Simulation summary

At the PBE+D3(BJ) level, orthorhombic strontium stannate (SrSnO₃) (#74) shows a theoretical bandgap energy of 1.60 eV. Experimentally, SrSnO3 (Pnma) has a band gap of 4.1 eV. According to r2SCANh, monoclinic VNbO₅ (#6) ((001) biaxial strain, ε = +1.6%) has a theoretical bandgap energy of 1.78 eV. At the r²SCAN level, monoclinic Y₂GaAlN₄ (#10) (lattice parameters set to Y₂ScAlN₄ values) shows a frequency of the lowest Γ-point optical mode (negative values denote imaginary frequencies) of -70.92 cm⁻¹. At the CHGNet 0.3.0 (machine-learned potential) level, monoclinic TaW₆ (#12) ((001) biaxial strain, ε = -1.2%) shows an elastic strain energy of 2.777 meV atom⁻¹ and a mean in-plane stress σ∥ (positive = tensile) of -2.205 GPa. According to EAM (force field), trigonal FeCo₂ (#164) has an atomic volume of 11.2 Å^3/atom. At the GGA-PBE level, AgPO3 (R3m) (remark: doubtful: the cell is unstable against strain in DFT) shows a stiffness matrix element C11 of 10.82 GPa, a stiffness matrix element C12 of 26.67 GPa, a stiffness matrix element C13 of 0.21 GPa, a stiffness matrix element C33 of 18.68 GPa and a stiffness matrix element C44 of -12.92 GPa. At the LDA level, tetragonal BaYMn₂O₅ (#123) (antiferromagnetic order between adjacent (001) planes) shows an electronic density of states near the Fermi level (within about 0.2 eV) of 0.148 states/eV per atom and a maximum local spin moment of 3.612 μ_B. In experiments on BaYMn2O5 (P4/nmm), the ordered moment is 3.91 μB (for Mn, powder neutron diffraction). According to HSE06, monoclinic arsenic pentachloride (AsCl₅) (#14) has a theoretical lowest direct band-gap energy E_dir of 2.864 eV. According to SevenNet-l3i5+D3(BJ) (machine-learned potential), orthorhombic InGaPSb (#25) has an atomic volume of 26.9 Å^3/atom. At the PET-OMat-S (machine-learned potential) level, orthorhombic LaNbCoAu (#38) shows a bulk modulus K of 102 GPa. At the GGA-PBE level, tetragonal CaOsO₃ (#140) (+0.75% strain applied along the [110] axis) shows an electronic density of states near the Fermi level (within about 0.2 eV) of 0.555 states/eV per atom, an elastic strain energy of 0.278 meV atom⁻¹ and a uniaxial stress σ (positive in tension) of 1.367 GPa. At the GGA-PBE level, monoclinic MgZnO₂ (#12) ((001) biaxial strain, ε = +1.5%) shows a theoretical bandgap energy of 2.10 eV. As measured, Mg0.5Zn0.5O (alloy) has a band gap of 4.5 eV (film, metastable solid solution). According to LDA, monoclinic TaTiPd₂Si₄ (#6) has a theoretical bandgap energy of 0.00 eV. At the RPBE level, CuBiS2 (Pnma) (+2.4% biaxial strain in the (001) plane) shows a hole conductivity effective mass (directional harmonic mean) of 2.570 m₀, an elastic strain energy of 4.812 meV atom⁻¹ and a mean in-plane stress σ∥ (positive = tensile) of 1.282 GPa. At the HSE06@PBE level, tetragonal WTeO₆ (#99) shows a theoretical bandgap energy of 2.16 eV. According to r²SCAN, hexagonal tungsten disulfide (WS₂) (#194) ((0001) biaxial strain, ε = +1%) has a theoretical bandgap energy of 0.96 eV. When unstrained WS2 (layer-type, P63/mmc) is measured, the band gap is 1.35 eV. According to GGA-PBE, monoclinic W₂NbGeSi₅ (#8) has an atomic volume of 14.3 Å^3/atom. At the MACE-MPA-0 (machine-learned potential) level, orthorhombic Pt₃Fe₂Ni (#25) (remark: without LO-TO splitting) shows a top zone-centre optical mode of 210 cm⁻¹. At the GGA-PBEsol level, tetragonal Sr₂TiSnO₆ (#127) shows an atomic volume of 12.5 Å^3/atom. At the GGA-PBEsol level, TaNb3N4 (Pmm2) (+4.5% biaxial strain in the (001) plane) shows an atomic volume of 11.4 Å^3/atom. At the AM05 level, ZrTiNb2N4 (C2/m) (+1% uniaxial strain along [100]) shows an electronic density of states near the Fermi level (within about 0.2 eV) of 0.348 states/eV per atom. At the revPBE level, a nanosheet of NbWS₂Se₂ shows an electronic density of states near the Fermi level (within about 0.2 eV) of 0.520 states/eV per atom. According to GGA-PBE, monoclinic In₂GaAl₂P₅ (#8) has an atomic volume of 22.9 Å^3/atom. At the GGA-PBEsol level, monoclinic TaZrW₂ (#10) shows an atomic volume of 17.2 Å^3/atom.